{"compound": "Pt4O4SeS3", "space_group": "P3m1", "system": "sheet, 1 layer", "method": "rVV10", "calculated band gap Eg [eV]": 1.12}
{"compound": "Al6NiPt3", "space_group": "#156", "system": "(11-20) face, 6.2 Å film", "method": "PBE", "calculated band gap Eg [eV]": 0.00}
{"compound": "InTe", "system": "thin (110)-oriented layer, about 11 Å thick, with Ge for the outermost In", "method": "PBE", "calculated band gap Eg [eV]": 0.00}
{"compound": "AlGaInAs3", "space_group": "#156", "system": "(11-20) face, 8.2 Å film", "method": "PBE", "calculated band gap Eg [eV]": 1.14}
{"compound": "PbBrI", "space_group": "R3m", "method": "HSE06@PBE", "calculated band gap Eg [eV]": 3.11}
{"compound": "SiSn", "space_group": "#44", "method": "LDA", "calculated band gap Eg [eV]": 0.00}
{"compound": "TiGeO4", "space_group": "Cmmm", "system": "(010) surface, 16.1 Å film", "method": "PBE0", "calculated band gap Eg [eV]": 3.42}
{"compound": "AgMo", "space_group": "#11", "system": "(010) face, 6.1 Å film", "method": "PBE", "calculated band gap Eg [eV]": 0.00}
{"compound": "Si2GeN4", "space_group": "#11", "method": "HSE06@PBE", "calculated band gap Eg [eV]": 5.43}
{"compound": "layered hexagonal ScN", "system": "(11-20) face, 9.2 Å film", "method": "PBE", "calculated band gap Eg [eV]": 0.86, "expt.": "bulk ScN (Fm-3m): band gap = 0.9 eV"}
{"compound": "fluorite-type In2Pt", "system": "(111) face, 14.9 Å film", "method": "revPBE", "calculated band gap Eg [eV]": 0.00}
{"compound": "HfTi3", "space_group": "P4/mmm", "system": "(110) surface, 10.6 Å film", "method": "LDA", "calculated band gap Eg [eV]": 0.00}
{"compound": "vacancy-ordered double perovskite Rb2TeCl6", "space_group": "Fm-3m", "system": "(111) surface, 18.3 Å film", "method": "HSE06@PBE", "calculated band gap Eg [eV]": 3.39, "expt.": "bulk Rb2TeCl6 (Fm-3m): optical gap = 2.38 eV (300 K, diffuse reflectance)"}
{"compound": "AlGa3Sb4", "space_group": "#8", "method": "HSE06@PBE", "calculated band gap Eg [eV]": 0.87}
{"compound": "LiSbO2", "space_group": "P4mm", "method": "HSE06@PBE", "calculated band gap Eg [eV]": 1.97}
{"compound": "C2Si", "space_group": "#156", "system": "(11-20) face, 5.9 Å film", "method": "HSE03", "calculated band gap Eg [eV]": 0.85}